Crystal	Symmetry	System	Theory	Remark	Result	observed
AlB2-type TaB2	-	-	optB88-vdW	-	volume 9.3 Å³ per atom	volume = 8.93 Å³/atom (diffraction)
monoclinic Li3NiCoMnO6	C2	-	rVV10	-	spin moment of Ni 1.45 μB; spin moment of Mn 2.40 μB	-
LiCrGe2O6 pyroxene	-	-	r²SCANh	-	formation energy -2.09 eV per atom	-
C40 TaSi2	P6_422	-	HSE06+D3	-	lattice constant a 4.702 Å; lattice constant c 6.484 Å	a = 4.782, c = 6.569 Å (CrSi2 type, hexagonal)
fluorite-type BaF2	-	-	r²SCAN+D3	-	lattice constant a 6.177 Å	a = 6.2 Å (cF12)
CoCO3	R-3c	-	MS2	-	elastic constant C33 159 GPa; elastic constant C44 52.6 GPa; elastic constant C66 74.4 GPa	-
orthorhombic SmBiW2O9	Pnma	-	LAK	-	volume 14.6 Å³ per atom	volume = 14.09 Å³/atom (293 K, diffraction)
zinc-blende HgSe	F-43m	-	r2SCAN	-	lattice constant a 6.188 Å	a = 6.07 Å (zinc blende, 300 K)
vacancy-ordered double perovskite Cs2SnBr6	-	on the r2SCAN+rVV10 structure	TASK	-	calculated least direct gap 2.33 eV	-
fluorite CdF2	Fm-3m	-	vdW-DF3-opt2	-	lattice constant a 5.411 Å	a = 5.39 Å (cF12)
tetragonal UB4	P4/mbm	-	B3LYP	-	formation energy -0.64 eV per atom	formation enthalpy = -245.7 kJ/mol (298 K)
antifluorite Mg2Pb	-	on the r2SCAN structure	LC-ωPBE	-	calculated band gap 3.61 eV	-
ceria (CeO2)	Fm-3m	on the r2SCAN structure	HSE06	-	calculated band gap 3.46 eV	band gap = 3.2 eV (fluorite, single crystal, UV-visible absorption)
tetragonal LaOBr	P4/nmm	on the r2SCAN structure	r²SCAN0	-	calculated least direct gap 6.37 eV	optical gap = 5.35 eV (powder, diffuse reflectance edge)
alpha-WB	-	-	HSE06+D3	-	lattice constant a 3.089 Å; lattice constant c 16.713 Å	a = 3.115, c = 16.92 Å (α-MoB type, tetragonal)
NaNO2	Imm2	-	vdW-DF3-opt2	-	elastic constant C33 71.0 GPa; elastic constant C44 13.9 GPa; elastic constant C66 9.2 GPa	-
matlockite-type BiOI	-	-	r²SCAN+D4	the highest polar mode's	TO phonon at Γ 449 cm⁻¹	-
D-type Er2S3	-	on the r2SCAN structure	r²SCAN0	4f levels left out	calculated band gap 3.23 eV	band gap = 2.58 eV (monoclinic, single crystal)
half-Heusler LuPtBi	F-43m	-	PBE+D3	-	formation energy -0.95 eV per atom	-
triclinic AgPd(IO3)3	P-1	on the r2SCAN structure	HISS	-	calculated least direct gap 4.33 eV	-
hexagonal Ti2Ga	P6_3/mmc	-	r²SCAN+rVV10	-	formation energy -0.47 eV per atom	formation enthalpy = -117 kJ/mol (give or take 0.015, by high-temperature direct synthesis calorimetry)
Ta2AlC MAX phase	-	-	vdW-DF3-opt2	-	formation energy -0.56 eV per atom	-
zincochromite (ZnCr2O4)	-	-	BLYP	-	lattice constant a 8.472 Å	a = 8.352 Å (zincochromite, spinel type)
B2 TiFe	-	-	optB88-vdW	-	bulk modulus 198 GPa	-